tetragonal Ag2GeMoN4 [#82]; r2SCAN+rVV10; theoretical lowest direct bandgap 0.900 eV
tetragonal beryllium mercury selenide BeHg4Se5 [#82], under biaxial strain of -1% in the (001) plane; HSE06; theoretical lowest direct bandgap 0.582 eV; energy relative to the unstrained structure 0.967 meV/atom; average in-plane normal stress (+ tensile, − compressive) -0.599 GPa
triclinic ordered InSe2.5S0.5 [#1]; rSCAN; theoretical lowest direct bandgap 0.915 eV
orthorhombic ordered Sr3Si0.5Ge0.5O [#44], at 2 GPa; HSE06; theoretical lowest direct bandgap 0.526 eV
TeSe2 [C2/m]; PBE0; theoretical lowest direct bandgap 2.054 eV
tetragonal SiSe2 [#122], at 3 GPa; DD-RSH-CAM; theoretical lowest direct bandgap 3.176 eV
monoclinic TlNaTeBr4Cl2 [#5], at the lattice parameters of KNaTeBr4Cl2; HSE06; theoretical lowest direct bandgap 3.165 eV
rhombohedral ordered Cd0.2Zn0.8Se0.4Te0.6 [#160]; HSE06; theoretical lowest direct bandgap 1.115 eV
tetragonal ordered SrS0.25Se0.75 [#123]; LDA; theoretical lowest direct bandgap 1.890 eV
cubic calcium zirconium selenide Ca6ZrSe8 [#225]; LDA; theoretical lowest direct bandgap 1.385 eV
CaAgRhH6 [F-43m]; PBEsol+SOC; theoretical lowest direct bandgap 3.045 eV
monoclinic ordered Mg0.5Zn0.5S0.25Te0.5Se0.25 [#6]; HSE06; theoretical lowest direct bandgap 1.823 eV; directional harmonic mean hole mass ⟨1/m_h*⟩⁻¹ 0.356 m₀
rhombohedral sodium scandium bismuth oxide NaScBi2O6 [#146]; WC; theoretical lowest direct bandgap 0.806 eV
Al3BP3As [Pmm2], +0.5% biaxial strain in the (001) plane; MGGAC; theoretical lowest direct bandgap 1.576 eV
RbCaAt3 [P63/mmc], on the lattice of CsCaAt3; DD-r2SCANH; theoretical lowest direct bandgap 4.517 eV
monoclinic lanthanum aluminum telluride LaAlTe2 [#6], -3.6% strain along [001], no Poisson relaxation; r²SCAN; theoretical lowest direct bandgap 0.662 eV
wurtzite MgSe, under biaxial strain of -1.2% in the (10-10) plane; LDA; theoretical lowest direct bandgap 2.411 eV; vs measured: unstrained MgSe (zinc blende, F-43m): band gap 4.05 eV (300 K)
tetragonal BaAgSeF [#129], +1% uniaxial deformation along [100]; M06-SX; theoretical lowest direct bandgap 2.370 eV
BeHgGeS4 [I-4]; r²SCAN; theoretical lowest direct bandgap 1.996 eV
Sr2HfSnO6 [C2/m], on the lattice of Sr2TiSnO6; r2SCAN+D3(BJ)-ATM; theoretical lowest direct bandgap 5.655 eV
cassiterite (SnO2), +2.4% uniaxial deformation along [001]; r2SCANh; theoretical lowest direct bandgap 2.452 eV; vs measured: unstrained SnO2 (rutile, P42/mnm): band gap 3.5 eV
monoclinic TaNO [#12], under biaxial strain of -2.4% in the (100) plane; optB86b-vdW; theoretical lowest direct bandgap 2.402 eV; vs measured: unstrained TaNO (C2/m): smallest direct gap 2.59 eV (powder, optical)
SnZrSSe3 [P3m1]; sX-LDA; theoretical lowest direct bandgap 1.584 eV
2H-WS2 [P63/mmc], +3% uniaxial strain along [11-20]; LC-ωPBE; theoretical lowest direct bandgap 5.813 eV; vs measured: unstrained WS2 (P63/mmc): smallest direct gap 1.98 eV (300 K, A exciton transition energy, exciton binding not added)
tetragonal B3As2Sb [#119], at 2.5 GPa; PBE0; theoretical lowest direct bandgap 2.284 eV
LaAsS2 [P1], on the lattice of ScAsS2; HSE06; theoretical lowest direct bandgap 0.304 eV
orthorhombic Sn2OFBr [#67], [010], [001] shear strain component = +5.4%; DSH; theoretical lowest direct bandgap 3.108 eV
orthorhombic ordered Hf0.5Zr0.5O2 [#65], under biaxial strain of +0.5% in the (100) plane; HSE06; theoretical lowest direct bandgap 5.176 eV
Sc2GaAlN4 [C2/m], at 8 GPa; AM05; theoretical lowest direct bandgap 1.521 eV
rhombohedral ordered Cd0.2Zn0.8S0.4Te0.6 [#160], ε_biax = +1.6% in the (10-10) plane, all other strains zero; HSE06; theoretical lowest direct bandgap 1.199 eV; energy relative to the unstrained structure 5.142 meV/atom; average in-plane normal stress (+ tensile, − compressive) 1.881 GPa
monoclinic bismuth sulfide Bi2S3 [#12]; LDA; theoretical lowest direct bandgap 0.228 eV; vs measured: Bi2S3 (Pnma): smallest direct gap 1.7 eV (electrodeposited film)
monoclinic CaTlSbBr2Cl4 [#5], -1.5% uniaxial deformation along [001]; HSE06; theoretical lowest direct bandgap 3.900 eV